{"compound": "V2PdO6", "space_group": "C2/c, no. 15", "method": "DFT-HSE06", "theoretical band gap [eV]": 2.0}
{"compound": "W2Bi3SbO12", "space_group": "P1, no. 1", "method": "DFT-HSE06", "theoretical band gap [eV]": 2.6}
{"compound": "ZnCaO2", "space_group": "Pnma, no. 62", "method": "DFT-r2SCAN", "theoretical band gap [eV]": 2.7}
{"compound": "AlGa17Ca18Se18S27", "space_group": "P3m1, no. 156", "method": "DFT-HSE06", "theoretical band gap [eV]": 1.9}
{"compound": "Mn3NiCu2O8", "space_group": "R-3m, no. 166", "method": "DFT-r2SCAN", "theoretical band gap [eV]": 0.3}
{"compound": "SrGeSe2", "space_group": "P2_1/c, no. 14", "method": "r2SCAN+rVV10", "theoretical band gap [eV]": 1.7}
{"compound": "In4PdLa", "space_group": "Cmcm, no. 63", "method": "r2SCAN+rVV10", "theoretical band gap [eV]": 0.0}
{"compound": "Pr15SbI16O80", "space_group": "C2", "method": "DD-RSH-CAM", "remark": "4f levels left out", "theoretical band gap [eV]": 3.9}
{"compound": "ordered Mg0.8Zn0.2O", "space_group": "C2/m, no. 12", "method": "DFT-r2SCAN", "theoretical band gap [eV]": 4.3}
{"compound": "ZnHoCsSe3", "space_group": "Cmcm, no. 63", "method": "DFT-HSE06", "remark": "4f levels left out", "theoretical band gap [eV]": 3.1}
{"compound": "NiCa4O6", "space_group": "R-3c, no. 167", "method": "DD-r2SCANH", "theoretical band gap [eV]": 3.6}
{"compound": "HgAg2GeTe4", "space_group": "I-42m, no. 121", "method": "DFT-HSE06", "theoretical band gap [eV]": 0.2}
{"compound": "TmPd2In", "space_group": "Fm-3m", "method": "DFT-r2SCAN", "remark": "4f levels left out", "theoretical band gap [eV]": 0.0}
{"compound": "magnesium orthoborate", "space_group": "Pnnm, no. 58", "method": "DFT-HSE06", "theoretical band gap [eV]": 7.3}
{"compound": "Mg31SrGe16", "space_group": "I-43m, no. 217", "method": "B3LYP", "theoretical band gap [eV]": 1.3}
{"compound": "CuMg2InSe4", "space_group": "I-42m", "method": "DD-r2SCANH with spin-orbit coupling", "theoretical band gap [eV]": 2.1}
{"compound": "Cu2Al2TeS3", "space_group": "C2", "method": "DFT-HSE06", "theoretical band gap [eV]": 2.4}
{"compound": "AlGaZnO4", "space_group": "Cmcm, no. 63", "method": "DFT-HSE06", "theoretical band gap [eV]": 4.1}
{"compound": "GaZn2AgSe4", "space_group": "I-42m, no. 121", "method": "r2SCAN+rVV10", "theoretical band gap [eV]": 1.3}
{"compound": "NaCuTe2", "space_group": "P21/c", "method": "DFT-HSE06", "theoretical band gap [eV]": 1.1}
{"compound": "rhombohedral perovskite LAO", "method": "evGW0", "theoretical band gap [eV]": 6.4, "lab value": "band gap = 5.6 eV (single crystal, optical measurement)"}
{"compound": "hexagonal potassium hexafluorogermanate", "space_group": "P6_3mc, no. 186", "method": "DFT-r2SCAN", "theoretical band gap [eV]": 7.3}
{"compound": "alpha-Bi2O2(SeO3)", "space_group": "Aem2", "method": "DFT-HSE06", "theoretical band gap [eV]": 4.1}
{"compound": "Sn15AlPt16Mg32", "space_group": "Fmm2, no. 42", "method": "MS2", "theoretical band gap [eV]": 0.0}
{"compound": "SnZn2SiP4", "space_group": "I-4, no. 82", "method": "DFT-HSE06", "theoretical band gap [eV]": 1.9}
{"compound": "SrCa3Ni4S8O32", "space_group": "C2, no. 5", "method": "r2SCAN+U", "theoretical band gap [eV]": 4.3}
{"compound": "Zn2HgS3", "space_group": "Cc, no. 9", "method": "evGW0", "theoretical band gap [eV]": 2.4}
{"compound": "AgMg2GaSe4", "space_group": "Pmn21", "method": "DFT-HSE06", "theoretical band gap [eV]": 2.5}
{"compound": "CuMgVO4", "space_group": "Cmcm", "method": "DFT-HSE06", "theoretical band gap [eV]": 2.8}
{"compound": "BiCd2O2(AsO4)", "space_group": "Cmc21", "method": "DFT-r2SCAN", "theoretical band gap [eV]": 2.8}
{"compound": "ScCuS2", "space_group": "P3m1, no. 156", "method": "DD-r2SCANH with spin-orbit coupling", "theoretical band gap [eV]": 1.8, "lab value": "band gap = 2.05 eV (powder, diffuse reflection spectroscopy)"}
{"compound": "ordered Mg0.75Hg0.25S", "space_group": "P-43m, no. 215", "method": "DFT-HSE06", "theoretical band gap [eV]": 3.0}